Simulation summary

Formula & Space group & Case & experimental value & Method & Remark & Result \\
\hline
MnFeCo2Ni6 & Pm & - & - & DFT-LDA & - & DOS within ~0.4 eV of E_F 1.419 states/eV per atom; DOS spin polarization near E_F -33.37 %; largest local spin magnetic moment μ_spin 2.214 μB \\
Pd5Cd & P2/m & - & - & DFT (PBEsol) & doubtful: it relaxed to a cell whose proportions differ from the given one's by over 8% & DOS within ~0.4 eV of E_F 1.049 states/eV per atom; maximum zone-centre vibrational frequency of the computational cell 221.6 cm^-1 \\
Co3PtAl4 & R3 & - & - & PBEsol+SOC & - & DOS within ~0.4 eV of E_F 0.807 states/eV per atom; largest local spin magnetic moment μ_spin 0.295 μB; maximum magnitude of the site-projected orbital moment 0.014 μB \\
L10 MnPd & - & +2% uniaxial strain along [001] & unstrained MnPd (CuAuI type, P4/mmm): ordered moment = 4.4 μB (for Mn, 298 K, neutron diffraction) & r2SCAN meta-GGA & - & DOS within ~0.4 eV of E_F 0.333 states/eV per atom; maximum zone-centre vibrational frequency of the computational cell 208.7 cm^-1; largest local spin magnetic moment μ_spin 4.244 μB; strain energy per atom 1.497 meV per atom; uniaxial stress (+ tensile, − compressive) 1.534 GPa \\
PdAl2 & Fm-3m & - & - & SCAN+rVV10 & doubtful & DOS within ~0.4 eV of E_F 0.311 states/eV per atom \\
ordered Sn1.5Si1.5Pb & Amm2 & - & - & r2SCAN+SOC & - & DOS within ~0.4 eV of E_F 0.134 states/eV per atom \\
ZrTiNbPd & Cmm2 & - & - & DFT (PBEsol) & - & DOS within ~0.4 eV of E_F 0.940 states/eV per atom; maximum zone-centre vibrational frequency of the computational cell 257.8 cm^-1 \\
Zr2AgAl & Cmmm & - & - & WC & - & DOS within ~0.4 eV of E_F 0.773 states/eV per atom \\
Pt2Pd2Zn & C2/m & - & - & GAM & - & DOS within ~0.4 eV of E_F 1.084 states/eV per atom \\
ordered InGaGeTe2.5Se0.5 & Amm2 & - & - & HISS & - & DOS within ~0.4 eV of E_F 0.286 states/eV per atom \\
Cu3Al & P4/mmm & - & - & vdW-DF3-opt2 & - & DOS within ~0.4 eV of E_F 0.295 states/eV per atom \\
Mg5Y & P2/m & - & - & DFT-LDA & - & DOS within ~0.4 eV of E_F 0.630 states/eV per atom \\
BaInO3 & Pm-3m & - & - & LDA (VWN) & - & DOS within ~0.4 eV of E_F 0.904 states/eV per atom \\
ScTiGe & P4/nmm & - & - & r2SCAN meta-GGA & - & DOS within ~0.4 eV of E_F 0.773 states/eV per atom; maximum zone-centre vibrational frequency of the computational cell 314.4 cm^-1 \\
CrAu4 & C2/m & +4.5% biaxial strain in the (001) plane & unstrained CrAu4 (Au4X structure, I4/m): ordered moment = 3.2 μB (for Cr, literature magnetic measurement) & vdW-DF-C09 & - & DOS within ~0.4 eV of E_F 0.472 states/eV per atom; largest local spin magnetic moment μ_spin 3.602 μB \\
Co2HfSi2 & Fmmm & - & - & r2SCAN-L & - & DOS within ~0.4 eV of E_F 0.533 states/eV per atom \\